Calculated properties

We ran HSE03 on Pt$_{5}$Zn$_{3}$ in Pbam and found that its volume per atom is 14.6 Å3/atom.

We ran GFN1-xTB (tight binding) on AlIn$_{4}$P$_{4}$Sb in Imm2 (at 2 GPa) and found that its volume per atom is 25.7 Å3/atom.

When NbPt3 in Pmmn (-1% biaxial strain in the (001) plane) is calculated with r2SCAN, the volume per atom is 15.5 Å3/atom. Experiment gives unstrained NbPt3 (P21/m) a volume of 15.35 Å³/atom (diffraction).

When Ba$_{2}$CuPt$_{3}$Sn$_{4}$ in P$\bar{4}$m2 (+3% uniaxial strain along [001]) is calculated with PET-OMAD-S (machine-learned potential), the volume per atom is 23.7 Å3/atom.

When CPb$_{2}$Si in R3m is calculated with HISS, the volume per atom is 21.3 Å3/atom.

We ran PET-OMAD-S (machine-learned potential) on Al$_{6}$InP$_{6}$Sb in R3m and found that its volume per atom is 22.2 Å3/atom.

We ran MACE-MPA-0 (machine-learned potential) on AlNi$_{4}$Ti$_{5}$ in P4/mmm and found that its volume per atom is 14.2 Å3/atom.

We ran r2SCAN on Mg2Zr2Mn in I4/mmm (-2% uniaxial strain along [110]) and found that its volume per atom is 20.3 Å3/atom.

We ran r²SCAN+rVV10 on Ni$_{2}$Sc$_{7}$Te$_{2}$ in Imm2 and found that its volume per atom is 21.3 Å3/atom.

When GaHSiSr in P3m1 (+1.2% biaxial strain in the (10-10) plane) is calculated with SOGGA, the volume per atom is 18.1 Å3/atom. Experimentally, unstrained GaHSiSr (P3m1) has a volume of 19.00 Å³/atom (diffraction).

We ran HSE06 on InPt$_{2}$ in Fm$\bar{3}$m (at 15 GPa) and found that its volume per atom is 17.8 Å3/atom.

We ran r2SCAN on Si in Pm-3m (+0.75% biaxial strain in the (001) plane) (remark: doubtful: the k-mesh, or the interpolation on it, may be too coarse) and found that its volume per atom is 16.3 Å3/atom. In experiments on unstrained Si (Fd-3m), the volume is 20.02 Å³/atom (298 K, diffraction).

We ran PET-OMat-S (machine-learned potential) on HfIr$_{2}$Sc in Fm$\bar{3}$m and found that its volume per atom is 17.3 Å3/atom.

We ran r2SCAN on C$_{2}$NbZr in P4/mmm and found that its volume per atom is 12.1 Å3/atom.

We ran r²SCAN+D4 on CGa$_{4}$I$_{6}$O in R3m (at 1 GPa) and found that its volume per atom is 32.8 Å3/atom.

When IrY$_{3}$ in Cmcm (at 4 GPa) is calculated with r2SCAN, the volume per atom is 25.6 Å3/atom.

We ran PET-OMat-S (machine-learned potential) on AgAuIn$_{2}$Ni in P3m1 (-3% uniaxial strain along [11-20]) and found that its volume per atom is 19.5 Å3/atom.

We ran MACE-MPA-0 (machine-learned potential) on AlAs$_{2}$In$_{3}$Sb$_{2}$ in P$\bar{4}$m2 and found that its volume per atom is 30.9 Å3/atom.

We ran PET-MAD-S 1.6 (machine-learned potential) on F$_{3}$Lu in P6$_{3}$/mmc and found that its volume per atom is 11.0 Å3/atom.

We ran PET-OMat-S (machine-learned potential) on BaIrPb in P4/nmm (remark: doubtful: it relaxed to a cell whose proportions differ from the given one's by over 8%) and found that its volume per atom is 30.7 Å3/atom.

We ran PBEsol on Ge$_{3}$TaTi$_{2}$ in Cmmm and found that its volume per atom is 15.8 Å3/atom.

When FeGa$_{6}$Ge$_{2}$ in P$\bar{6}$2m is calculated with AM05, the volume per atom is 16.4 Å3/atom.

We ran MACE-MPA-0 (machine-learned potential) on La$_{3}$Te$_{4}$ in I$\bar{4}$3d (+1% uniaxial strain along [110]) and found that its volume per atom is 32.7 Å3/atom. As measured, unstrained La3Te4 (I-43d) has a volume of 31.88 Å³/atom (diffraction).

When InSn$_{2}$ in I4/mmm is calculated with r2SCAN, the volume per atom is 27.1 Å3/atom.

We ran PBEsol on AgCu$_{5}$Ni$_{2}$ in Pmm2 (-2% uniaxial strain along [100]) and found that its volume per atom is 11.7 Å3/atom.

We ran r2SCAN on Ir$_{3}$Re in P6$_{3}$/mmc and found that its volume per atom is 14.2 Å3/atom.

When B2 AlRh (-0.75% biaxial strain in the (001) plane) is calculated with PBEsol, the volume per atom is 13.2 Å3/atom.

We ran LDA on W3MoS8 in Imm2 (at 8 GPa) and found that its volume per atom is 15.5 Å3/atom.

We ran r2SCAN on CFe$_{2}$Ge$_{2}$HfY in Cm and found that its volume per atom is 14.8 Å3/atom.

We ran PBEsol on N$_{2}$PbSiTi$_{4}$ in P2/m and found that its volume per atom is 13.6 Å3/atom.

When rock-salt InP in Fm-3m (-0.5% biaxial strain in the (001) plane) is calculated with GFN1-xTB (tight binding), the volume per atom is 19.9 Å3/atom. Experimentally, unstrained InP (F-43m) has a volume of 25.27 Å³/atom (diffraction).

When CoGeMnPt in F$\bar{4}$3m is calculated with r2SCAN, the volume per atom is 13.7 Å3/atom.